Calculations on orthorhombic silver selenide [No. 62] with HISS+SOC yield a calculated VBM–CBM gap of 0.50 eV. In the lab, Ag2Se (P212121) shows a band gap of 0.15 eV.
With DFT (r2SCAN), we obtain for a Ga atom occupying an Al lattice site in D0c Pt₃Al (site fraction 1/8) a lattice constant a of 5.472 angstrom, a c of 7.901 angstrom, an average bond length at the dopant site (12 nearest neighbors) of 2.772 angstrom and a ΔV/V (per-atom volumes) of 0.206 %.
With vdW-DF-cx, we obtain for CaRhGeSi2 [I4mm] a DOS within ~0.4 eV of E_F of 0.374 states/eV per atom.
With PBEsol+SOC, we obtain for chalcopyrite magnesium silicon arsenide [No. 122] a calculated maximum bandgap in the neighbourhood of the Fermi energy of 1.064 eV and a calculated energy gap between occupied and unoccupied states of 1.064 eV. When MgSiAs2 (I-42d) is measured, the band gap is 1.83 eV.